DFT results

## Hf2NbMo3 (#166), -1% biaxial strain parallel to (0001)
HSE06 hybrid DFT results
mean atomic volume: 18 A^3/atom

## Fe5Co5PtNi (#44), -1% biaxial strain parallel to (001)
MACE-MPA-0 (machine-learned potential) results
mean atomic volume: 12 A^3/atom

## GaAlP2 (#115), at a pressure of 2 GPa
PET-OMAD-S (machine-learned potential) results
mean atomic volume: 20 A^3/atom

## Li2RaGeSe4 (#121), under uniaxial strain of -1.6% in the [100] direction
SOGGA results
mean atomic volume: 25 A^3/atom

## HfPd2In (#123)
HSEsol+SOC results
mean atomic volume: 18 A^3/atom

## O (#136)
rev-vdW-DF2 results
mean atomic volume: 18 A^3/atom

## CsLaSeTe (#160)
r2SCAN meta-GGA results
mean atomic volume: 40 A^3/atom

## CoPt2Cu3 (#47), +1.5% biaxial strain parallel to (001)
EAM (force field) results
mean atomic volume: 12 A^3/atom

## Mo4Au3O12 (#204)
r2SCAN meta-GGA results
mean atomic volume: 12 A^3/atom

## Pd4Ag5 (#71), -3% biaxial strain parallel to (100)
HSE06 hybrid DFT results
mean atomic volume: 16 A^3/atom

## NbIrCo (P63/mmc)
SevenNet-l3i5 (machine-learned potential) results
mean atomic volume: 14 A^3/atom

## FeIr2Al4 (#139)
r2SCAN meta-GGA results
mean atomic volume: 14 A^3/atom

## Fe5CoGa2 (#55), under uniaxial strain of -0.5% in the [100] direction
DFT (PBEsol) results
mean atomic volume: 12 A^3/atom

## simple cubic As
WC results
mean atomic volume: 20 A^3/atom
measured: As (R-3m): volume = 21.53 Å³/atom (diffraction)

## TaPt2Ni (#139)
HSE06 hybrid DFT results
mean atomic volume: 14 A^3/atom

## Pt5Cu7 (#8), -1.5% biaxial strain parallel to (001)
DFT (PBEsol) results
mean atomic volume: 13 A^3/atom

## Sn2Pb2GeSTe4 (#44)
SevenNet-l3i5 (machine-learned potential) results
mean atomic volume: 32 A^3/atom

## Nb5Se4 (#87)
r2SCAN meta-GGA results
mean atomic volume: 19 A^3/atom

## Zr2S3 (#12)
optPBE-vdW results
mean atomic volume: 21 A^3/atom

## TiFe6Ge4Si2 (#191), under uniaxial strain of +1.5% in the [1-100] direction
r2SCAN meta-GGA results
remark: doubtful: this method may have relaxed the cell to another structure than the given one
mean atomic volume: 13 A^3/atom

## Cd5MgTe5S (#8)
DFT (PBEsol) results
mean atomic volume: 26 A^3/atom

## Hf4N3 (#12)
DFT (PBEsol) results
mean atomic volume: 13 A^3/atom

## LaPt3Ge (#99)
r2SCAN meta-GGA results
mean atomic volume: 19 A^3/atom

## ZrGeO4 (#115)
PET-OMat-S (machine-learned potential) results
mean atomic volume: 11 A^3/atom
measured: ZrGeO4 (I41/a): volume = 10.41 Å³/atom (diffraction)

## HfTiZr4Si4 (#83)
r2SCAN meta-GGA results
mean atomic volume: 18 A^3/atom

## Ge4SSe2Te (R3m)
DFT (PBEsol) results
remark: doubtful: it relaxed to a cell whose proportions differ from the given one's by over 8%
mean atomic volume: 22 A^3/atom

## La4NiO8 (#65)
DFT (PBEsol) results
mean atomic volume: 13 A^3/atom

## CClN (#107)
rVV10 results
mean atomic volume: 23 A^3/atom
measured: CClN (Pmmn): volume = 21.63 Å³/atom (diffraction)

## Ba2PdAu3Ga4 (#115)
HSE06 hybrid DFT results
mean atomic volume: 23 A^3/atom

## cyclododecasulfur (S), at a pressure of 1.5 GPa
r2SCAN+D3(BJ) results
mean atomic volume: 23 A^3/atom
measured: S (Pnnm) at ambient pressure: volume = 26.05 Å³/atom (diffraction)

## Ru2Mo2Si3Ge (#99)
BEEF-vdW results
mean atomic volume: 14 A^3/atom

## Hf2S3Se (Fmm2), at 12 GPa
rVV10 results
mean atomic volume: 17 A^3/atom